{"compound": "Ga", "space_group": "Cmce", "system": "-1.2% biaxial strain in the (001) plane", "method": "RPBE", "average volume per atom [Å^3/atom]": 21, "experiment": "unstrained Ga (Cmce): volume = 19.47 Å³/atom (diffraction)"}
{"compound": "SnGe", "space_group": "Imm2", "system": "+1% biaxial strain in the (010) plane", "method": "PET-OMAD-S (machine-learned potential)", "average volume per atom [Å^3/atom]": 29}
{"compound": "FePd3B4", "space_group": "Cm", "method": "GGA-PBEsol", "formation energy from the elements [eV/atom]": -0.1}
{"compound": "ZrSnS4", "space_group": "P-4m2", "method": "SevenNet-l3i5 (machine-learned potential)", "formation energy from the elements [eV/atom]": -0.7}
{"compound": "TiAlI6", "space_group": "R3", "method": "B3LYP", "largest local spin magnetic moment μ_spin [Bohr magnetons]": 0.878}
{"compound": "Rb5Hg3", "space_group": "P3m1", "method": "RPBE", "density of electronic states g(E) within roughly 0.2 eV on either side of the Fermi level [states/eV per atom]": 0.605}
{"compound": "Cu2InAlO4", "space_group": "P-3m1", "method": "WC", "calculated E_gap [eV]": 0.6}
{"compound": "Li8HfO6", "space_group": "R-3", "system": "+3.6% biaxial strain in the (0001) plane", "method": "GGA-PBEsol", "remark": "doubtful", "calculated E_gap [eV]": 5.1}
{"compound": "GaAlBN3", "space_group": "P3m1", "system": "at 7.5 GPa", "method": "GGA-PBEsol", "calculated E_gap [eV]": 2.7}
{"compound": "SnSi5", "space_group": "P31m", "method": "GGA-PBE", "lattice parameter a [Å]": 6.903, "c [Å]": 6.595, "mass per unit volume [g cm⁻³]": 3.162, "nearest-neighbor distance averaged over all atoms [Å]": 2.402}
{"compound": "CsFeTe2", "space_group": "C2/c", "method": "GGA-PBE", "remark": "doubtful", "electron effective mass m* [m_0]": 2.45}
{"compound": "RuGe", "space_group": "Pm-3m", "method": "GGA-PBEsol", "average volume per atom [Å^3/atom]": 13}
{"compound": "Mg2Pb", "space_group": "Fm-3m", "system": "+3% uniaxial strain along [001], other dimensions held", "method": "EAM (force field)", "E_strained − E_unstrained [meV per atom]": 2.243, "applied uniaxial stress (σ > 0 for tension) [GPa]": 0.751}
{"compound": "rutile SnO2", "space_group": "P42/mnm", "method": "GGA-PBEsol", "formation energy from the elements [eV/atom]": -1.8, "experiment": "formation enthalpy = -580.7 kJ/mol (tetragonal, 298 K)"}
{"compound": "Zn6SeSTe4", "space_group": "P3", "method": "r²SCAN", "harmonic average of the effective mass of holes over crystal directions [m_0]": 0.289}
{"compound": "CdZn3STe3", "space_group": "Pm", "method": "HSE06@PBE", "calculated direct band gap [eV]": 1.511}
{"compound": "Mn2NCl", "space_group": "P3m1", "system": "spins alternating (11-20) planes", "method": "GGA-PBEsol", "magnetic moment [Bohr magnetons per atom]": 0.0}
{"compound": "Sc7Cl10", "space_group": "C2/m", "system": "-1.5% biaxial strain in the (001) plane", "method": "GGA-PBEsol", "density of electronic states g(E) within roughly 0.4 eV on either side of the Fermi level [states/eV per atom]": 0.552, "E_strained − E_unstrained [meV per atom]": 1.831, "average in-plane stress (tensile positive) [GPa]": -0.852}
{"compound": "HfZr2WF12", "space_group": "R-3m", "method": "PET-OMat-S (machine-learned potential)", "remark": "doubtful: it relaxed to a cell whose proportions differ from the given one's by over 8%", "Hill shear modulus [GPa]": 20.42, "VRH Young's modulus [GPa]": 56.17, "c11 [GPa]": 115.0, "c12 [GPa]": 49.15, "c13 [GPa]": 74.71, "c33 [GPa]": 72.91}
{"compound": "Li4TiO4", "space_group": "Cmcm", "method": "GGA-PBE", "remark": "doubtful", "harmonic average of the effective mass of holes over crystal directions [m_0]": 2.457}
{"compound": "Na4Mn4PAs3", "space_group": "Pmm2", "system": "spins ferromagnetic", "method": "r²SCAN", "density of electronic states g(E) within roughly 0.4 eV on either side of the Fermi level [states/eV per atom]": 0.552, "DOS spin polarization near EF [%]": -14.87, "largest local spin magnetic moment μ_spin [Bohr magnetons]": 2.516}
{"compound": "In2GaAlO6", "space_group": "Cm", "system": "+3.38% shear strain between [100] and [010]", "method": "GGA-PBEsol", "nearest-neighbor distance averaged over all atoms [Å]": 1.873, "shortest O–X distance (X in the first shell) [Å]": 1.766, "longest O bond length in the first coordination shell [Å]": 1.870}
{"compound": "LaCuOSe", "space_group": "P4/nmm", "method": "r²SCAN", "average volume per atom [Å^3/atom]": 18, "experiment": "volume = 18.19 Å³/atom (diffraction)"}
{"compound": "Pb2AlNbO6", "space_group": "P4/mmm", "method": "GGA-PBE", "average volume per atom [Å^3/atom]": 13}